At the r²SCAN+rVV10 level, PtSiSb2 in Pca21 shows a ΔHf of -0.4 eV per atom.
According to r²SCAN, BaTiSe3 (barium titanium selenide) in Cmc2_1, no. 36 has a total magnetic moment per atom of 0.0 μB per atom.
According to r²SCAN, Mn11Pb2As6 in P-3m1 has a μ_0M (r2SCAN) of 0.00 T.
According to r²SCAN+rVV10, Co3MnSe4 in I4/mmm, no. 139 has a total magnetic moment per atom of 0.0 μB per atom.
At the r²SCANh level, CuTaWO6 in P-42_1m, no. 113 shows a theoretical minimum direct band gap of 2.01 eV, a theoretical band gap with SOC of 1.76 eV, a density ρ of 8.27 g/cm^3 and an energy relative to competing phases of 45 meV atom⁻¹.
At the SCAN level, BiNbO4 in C2 shows a ΔHf of -2.1 eV per atom.
In the lab, Al4SiC4 (P63mc) shows a volume of 11.20 Å³/atom (298 K, diffraction). At the r²SCAN level, hexagonal Al4SiC4 shows a mean atomic volume of 11 Å^3/atom.
At the r²SCAN level, TiW2Ni in P4/nmm, no. 129 shows a ΔHf of -0.2 eV per atom.
At the r²SCAN level, Ru2WO6 in C2/m shows a theoretical band-gap energy of 0.0 eV.
At the r²SCAN level, SrCuScF6 in P-31c, no. 163 shows a total magnetic moment per atom of 0.0 μB per atom.
According to r²SCAN, V2ZnSi3 in P-1, no. 2 has a maximum magnetic moment on an individual atom of 0.83 μB, a net magnetization of 0.00 T and a magnitude of the spin polarisation of the Fermi-level density of states of 0.00 %.
According to r²SCAN+rVV10, LaSmSiO5 in C2/c, no. 15 (remark: 4f levels left out) has a theoretical minimum direct band gap of 5.27 eV.
According to r²SCAN, MnAu6Zn in P21/m has a density ρ of 16.09 g/cm^3, an energy relative to competing phases of 6 meV atom⁻¹, a cohesive energy per atom of 3.34 eV per atom and a DOS at the Fermi level of 0.25 per eV per atom.
At the GGA-PBEsol level, the (130) surface of La2Fe3CoGe4 in C222, no. 21 (non-spin-polarized) shows a surface energy per unit area of 1.6 J/m².
At the diffusion Monte Carlo on cohesion (with LDA's fixed nodes, against r²SCAN+rVV10) level, SbB2O3F3 in Cm shows a ΔE_coh (DMC − DFT) of -0.13 eV per atom.
According to HSE, CsBI4 in Pnma, no. 62 has a theoretical band-gap energy of 3.5 eV.